Calculated properties

orthorhombic GeSiO₄(100) surface (Cmmm, #65), 12.3 Å thick; HSE06@PBE; IP: 9.45 eV
InGaSe2 (R3m), sheet, 2 layers; r2SCAN+D4 (remark: doubtful); IP: 6.03 eV
monoclinic YSc₄N₅(100) surface (C2/m, #12), 18.6 Å thick; DFT-PBE; IP: 3.50 eV
Ga3As2Sb (Imm2), (100) surface, 8.2 Å film; HSE06@PBE; IP: 5.12 eV
rhombohedral GePbCSn(112̄0) surface (R3m, #160), 4.1 Å thick; PW91+SOC; IP: 4.53 eV
NaZnP (P4/nmm), (100) surface, 8.0 Å film; DFT-PBEsol; IP: 3.63 eV
orthorhombic Ga₂Al₃AsSb₄(100) surface (Imm2, #44), 4.3 Å thick; DFT (LDA); IP: 5.06 eV
orthorhombic LaAsTe(010) surface (Pnma, #62), 8.3 Å thick; HSE06@PBE; IP: 4.36 eV
tetragonal PbF₄ (I4/mmm, #139), two-dimensional crystal, 2-layer stack; PBE+D3(BJ); IP: 10.58 eV
MgO(110) surface, 6.0 Å thick; DFT-PBE; IP: 4.74 eV [expt.: MgO (Fm-3m): ionisation energy 6.7 eV (MIES)]
hexagonal ZnS(101̄0) surface, 13.1 Å thick; DFT (r2SCAN); IP: 6.22 eV [expt.: ZnS (phase not stated): ionisation energy 7.5 eV (photothreshold)]
WSSe, two-dimensional crystal; PW91 (remark: doubtful); IP: 5.54 eV
monoclinic HfGeO₄(001) surface (P2/c, #13), 7.4 Å thick; HSEsol; IP: 6.95 eV
rhombohedral Sb2Se3 (R-3m), sheet, 1 layer; PBE+D3(BJ); IP: 5.39 eV [expt.: Sb2Se3 (orthorhombic, Pbnm setting, Pnma): ionisation energy 5.13 eV ((100) face, XPS valence band edge and secondary electron cut-off)]
rhombohedral MgCd₄Se₃Te₂(112̄0) surface (R3m, #160), 4.4 Å thick; WC; IP: 5.75 eV
rhombohedral Hg₄ZnS₅(112̄0) surface (R3m, #160), 4.2 Å thick; r2SCAN+D3(BJ); IP: 5.94 eV